Measurements on NbCo3 (C15, Fd-3m) find a saturation moment per atom of 0.128 μB. NbCo3 (P63mc) was studied in vdW-DF-cx, where its net magnetic moment equals 0.47 μB/atom.
In the lab, BiOBr (P4/nmm) shows a band gap of 2.87 eV. Within HSE06, corrected for spin-orbit coupling, tetragonal BiOBr is found to have a calculated band gap of 2.91 eV.
Within r²SCAN, monoclinic HfB₂O₅ (P2₁/c, no. 14) is found to have an isotropic shear modulus of 149 GPa, an isotropic Young's modulus of 371 GPa, an elastic constant C11 of 425 GPa, an elastic constant C12 of 148 GPa, an elastic constant C13 of 112 GPa and an elastic constant C33 of 464 GPa.
As measured, Cs2CdGe3Se8 (P212121) has a = 7.705, b = 12.682, c = 17.821 Å (293 K, diffraction, on the paper's own axes). Cs2CdGe3Se8 (P212121) was studied in AM05, where its lattice constant a equals 7.792 Å, its lattice constant b equals 13.756 Å and its lattice constant c equals 17.945 Å.
Within r²SCAN, iseite (Mn₂Mo₃O₈) is found to have a calculated band gap of 1.10 eV.
Within r²SCAN, bcc Mo is found to have a net magnetic moment of 0.00 μB/atom.
wolframite-type ZnWO₄ was studied in BLYP, where its calculated band gap equals 2.83 eV.
When Cd12Ge17B8O58 (P-4) is measured, a = 14.928, c = 4.697 Å (293 K, diffraction). Within LAK, tetragonal Cd₁₂Ge₁₇B₈O₅₈ (P4̄, no. 81) is found to have a lattice constant a of 15.112 Å and a lattice constant c of 4.747 Å.
Within HSE06, LuCd4O(BO3)3 (Cm) is found to have a calculated band gap of 3.71 eV.
Heusler Ni₂HfAl (Fm3̄m, no. 225) was studied in BEEF-vdW, where its net magnetic moment equals 0.00 μB/atom.
tetragonal Pb₂MnO₄ (P4̄2₁c, no. 114) was studied in rVV10, where its formation energy equals -1.56 eV/atom.
As measured, Sn (Fd-3m) has a bulk modulus of 42.6 GPa (α (diamond cubic)). diamond cubic Sn was studied in r2SCAN+D4, where its bulk modulus equals 44 GPa.
Experimentally, BaTi5O11 (P21/c) has a volume of 11.77 Å³/atom (diffraction). monoclinic BaTi₅O₁₁ (P2₁/c, no. 14) was studied in r2SCAN+D4, where its volume equals 11.8 Å³/atom.
In experiments on GaV4Se8 (F-43m), the band gap is 0.17 eV (cubic lacunar spinel, single crystal, 300 K, infrared reflectivity). cubic GaV₄Se₈ was studied in PBE0, where its calculated band gap equals 1.56 eV.
As measured, TiCl2 (P-3m1) has a = 3.56 Å (CdI2 type). CdI2-type TiCl₂ was studied in r2SCAN0, where its lattice constant a equals 3.721 Å and its lattice constant c equals 6.075 Å.
NaCaB5O6(OH)6·5H2O (P-1) was studied in r2SCAN0, where its bulk modulus equals 39 GPa.
In experiments on TlI (Pm-3m), the zone-centre TO phonon is 53 cm⁻¹ (CsCl type, infrared absorption). CsCl-type TlI (Pm-3m) was studied in revTPSS, where its TO phonon at Γ equals 36.1 cm⁻¹.
CsCl-type TmCd (Pm3̄m, no. 221) was studied in vdW-DF2, where its bulk modulus equals 53 GPa.
Experimentally, Tl3AsSe3 (R3m) has a volume of 28.50 Å³/atom (diffraction). Within HSE06+D3, rhombohedral Tl₃AsSe₃ (R3m, no. 160) is found to have a volume of 27.4 Å³/atom.
Within PBE0, K2CrO4 (Pnma) (remark: without LO-TO splitting) is found to have a highest zone-center phonon frequency of 994 cm-1.
In the lab, RhAs3 (Im-3) shows a = 8.443 Å (skutterudite, 298 K). RhAs3 (Im-3) was studied in r2SCAN+D3, where its lattice constant a equals 8.458 Å.
perovskite KZnF3 (Pm-3m) was studied in MS2, where its formation energy equals -2.51 eV/atom.
In the lab, CuBr (F-43m) shows a = 5.68 Å (cubic). Within r2SCAN-L, γ-CuBr (F4̄3m, no. 216) is found to have a lattice constant a of 5.674 Å.
Within vdW-DF3-opt2, alpha-KYbW₂O₈ is found to have a formation energy of -2.60 eV/atom.